First-principles data

Crystal  Space group  measured  Theory  Remark  Result
GaCu₂BS₄  I4̄, no. 82  -  r²SCAN  -  κ_ph,a (300 K, r2SCAN BTE) 6.73 W/(m K); r2SCAN lattice thermal conductivity κ_L in the b direction at 300 K from the phonon Boltzmann equation 6.73 W/(m K); r2SCAN BTE lattice thermal conductivity along c at 300 K 7.14 W/(m K); Λ at κ_cum/κ_L = 0.5 (r2SCAN phonon BTE, 300 K) 122.4 nm; direction-averaged phonon thermal conductivity of the isotopically pure crystal at 300 K from the Boltzmann transport equation with r2SCAN 6.95 W/(m K); r2SCAN BTE 4ph share of heat-carrying phonon scattering at T = 300 K 9.0 %
SnPb₃O₈  Immm, no. 71  -  r²SCAN  without scattering by electrons  κ_ph,a (300 K, r2SCAN BTE) 15.44 W/(m K); r2SCAN lattice thermal conductivity κ_L in the b direction at 300 K from the phonon Boltzmann equation 12.81 W/(m K); r2SCAN BTE lattice thermal conductivity along c at 300 K 11.38 W/(m K); direction-averaged phonon thermal conductivity of the isotopically pure crystal at 300 K from the Boltzmann transport equation with r2SCAN 13.28 W/(m K); phonon thermal conductivity κ_ph in the direction where it is highest, from the Boltzmann equation with r2SCAN at 300 K 15.44 W/(m K)
TiSi₂O₆  C2/c, no. 15  -  r²SCAN  -  κ_ph,a (300 K, r2SCAN BTE) 8.87 W/(m K); r2SCAN lattice thermal conductivity κ_L in the b direction at 300 K from the phonon Boltzmann equation 9.14 W/(m K); r2SCAN BTE lattice thermal conductivity along c at 300 K 13.74 W/(m K); Λ at κ_cum/κ_L = 0.5 (r2SCAN phonon BTE, 300 K) 33.0 nm; direction-averaged phonon thermal conductivity of the isotopically pure crystal at 300 K from the Boltzmann transport equation with r2SCAN 10.61 W/(m K); r2SCAN BTE 4ph share of heat-carrying phonon scattering at T = 300 K 11.6 %
cristobalite-type GeO₂  P4₁2₁2, no. 92  GeO2 (P42/mnm): thermal conductivity = 52.9 W/(m K) (film, 1100 nm, along c, 300 K, time-domain thermoreflectance)  r²SCAN  -  κ_ph,a (300 K, r2SCAN BTE) 5.32 W/(m K); r2SCAN lattice thermal conductivity κ_L in the b direction at 300 K from the phonon Boltzmann equation 5.32 W/(m K); r2SCAN BTE lattice thermal conductivity along c at 300 K 8.81 W/(m K); Λ at κ_cum/κ_L = 0.5 (r2SCAN phonon BTE, 300 K) 14.3 nm; direction-averaged phonon thermal conductivity of the isotopically pure crystal at 300 K from the Boltzmann transport equation with r2SCAN 6.56 W/(m K); r2SCAN BTE 4ph share of heat-carrying phonon scattering at T = 300 K 34.4 %
ZnCd₂Se₃  Cc, no. 9  ZnCd2Se3 (alloy, P63mc): thermal conductivity = 2.449 W/(m K) (295 K, photopyroelectric diffusivity and effusivity)  r2SCAN+rVV10  -  κ_ph,a (300 K, r2SCAN BTE) 4.44 W/(m K); r2SCAN lattice thermal conductivity κ_L in the b direction at 300 K from the phonon Boltzmann equation 3.92 W/(m K); r2SCAN BTE lattice thermal conductivity along c at 300 K 4.02 W/(m K); Λ at κ_cum/κ_L = 0.5 (r2SCAN phonon BTE, 300 K) 136.1 nm; direction-averaged phonon thermal conductivity of the isotopically pure crystal at 300 K from the Boltzmann transport equation with r2SCAN 4.17 W/(m K); r2SCAN BTE 4ph share of heat-carrying phonon scattering at T = 300 K 21.1 %
In₃Hg₂Ag₃Te₈  P4̄, no. 81  -  r2SCAN+rVV10  -  κ_ph,a (300 K, r2SCAN BTE) 0.74 W/(m K); r2SCAN lattice thermal conductivity κ_L in the b direction at 300 K from the phonon Boltzmann equation 0.74 W/(m K); r2SCAN BTE lattice thermal conductivity along c at 300 K 0.56 W/(m K); Λ at κ_cum/κ_L = 0.5 (r2SCAN phonon BTE, 300 K) 25.8 nm; direction-averaged phonon thermal conductivity of the isotopically pure crystal at 300 K from the Boltzmann transport equation with r2SCAN 0.68 W/(m K); r2SCAN BTE 4ph share of heat-carrying phonon scattering at T = 300 K 33.9 %
ordered CaZr₀.₅Ti₀.₅GeO₅  P1̄, no. 2  -  r²SCAN  -  κ_ph,a (300 K, r2SCAN BTE) 3.07 W/(m K); r2SCAN lattice thermal conductivity κ_L in the b direction at 300 K from the phonon Boltzmann equation 3.56 W/(m K); r2SCAN BTE lattice thermal conductivity along c at 300 K 2.89 W/(m K); Λ at κ_cum/κ_L = 0.5 (r2SCAN phonon BTE, 300 K) 11.2 nm; direction-averaged phonon thermal conductivity of the isotopically pure crystal at 300 K from the Boltzmann transport equation with r2SCAN 3.22 W/(m K); r2SCAN BTE 4ph share of heat-carrying phonon scattering at T = 300 K 12.8 %
Ta₄InBi₃O₁₆  P1, no. 1  -  r²SCAN  -  κ_ph,a (300 K, r2SCAN BTE) 1.83 W/(m K); r2SCAN lattice thermal conductivity κ_L in the b direction at 300 K from the phonon Boltzmann equation 1.87 W/(m K); r2SCAN BTE lattice thermal conductivity along c at 300 K 1.57 W/(m K); Λ at κ_cum/κ_L = 0.5 (r2SCAN phonon BTE, 300 K) 12.5 nm; direction-averaged phonon thermal conductivity of the isotopically pure crystal at 300 K from the Boltzmann transport equation with r2SCAN 1.75 W/(m K); r2SCAN BTE 4ph share of heat-carrying phonon scattering at T = 300 K 13.0 %
KSi3As3  Pbam  -  r²SCAN  -  κ_ph,a (300 K, r2SCAN BTE) 1.27 W/(m K); r2SCAN lattice thermal conductivity κ_L in the b direction at 300 K from the phonon Boltzmann equation 0.54 W/(m K); r2SCAN BTE lattice thermal conductivity along c at 300 K 5.94 W/(m K); Λ at κ_cum/κ_L = 0.5 (r2SCAN phonon BTE, 300 K) 16.2 nm; direction-averaged phonon thermal conductivity of the isotopically pure crystal at 300 K from the Boltzmann transport equation with r2SCAN 2.63 W/(m K); r2SCAN BTE 4ph share of heat-carrying phonon scattering at T = 300 K 11.2 %
InCuTeS  I2₁2₁2₁, no. 24  -  r2SCAN+rVV10  -  κ_ph,a (300 K, r2SCAN BTE) 6.07 W/(m K); r2SCAN lattice thermal conductivity κ_L in the b direction at 300 K from the phonon Boltzmann equation 5.79 W/(m K); r2SCAN BTE lattice thermal conductivity along c at 300 K 4.57 W/(m K); Λ at κ_cum/κ_L = 0.5 (r2SCAN phonon BTE, 300 K) 100.6 nm; direction-averaged phonon thermal conductivity of the isotopically pure crystal at 300 K from the Boltzmann transport equation with r2SCAN 5.54 W/(m K); r2SCAN BTE 4ph share of heat-carrying phonon scattering at T = 300 K 19.5 %
BaPo  Fm3̄m, no. 225  -  r²SCAN  -  κ_ph,a (300 K, r2SCAN BTE) 5.60 W/(m K); r2SCAN lattice thermal conductivity κ_L in the b direction at 300 K from the phonon Boltzmann equation 5.60 W/(m K); r2SCAN BTE lattice thermal conductivity along c at 300 K 5.60 W/(m K); Λ at κ_cum/κ_L = 0.5 (r2SCAN phonon BTE, 300 K) 31.2 nm; direction-averaged phonon thermal conductivity of the isotopically pure crystal at 300 K from the Boltzmann transport equation with r2SCAN 5.61 W/(m K); r2SCAN BTE 4ph share of heat-carrying phonon scattering at T = 300 K 18.6 %
ordered MgSn₀.₅Si₀.₅As₂  I4̄, no. 82  -  r²SCAN  -  κ_ph,a (300 K, r2SCAN BTE) 14.23 W/(m K); r2SCAN lattice thermal conductivity κ_L in the b direction at 300 K from the phonon Boltzmann equation 14.23 W/(m K); r2SCAN BTE lattice thermal conductivity along c at 300 K 14.31 W/(m K); Λ at κ_cum/κ_L = 0.5 (r2SCAN phonon BTE, 300 K) 223.1 nm; direction-averaged phonon thermal conductivity of the isotopically pure crystal at 300 K from the Boltzmann transport equation with r2SCAN 14.56 W/(m K); r2SCAN BTE 4ph share of heat-carrying phonon scattering at T = 300 K 9.0 %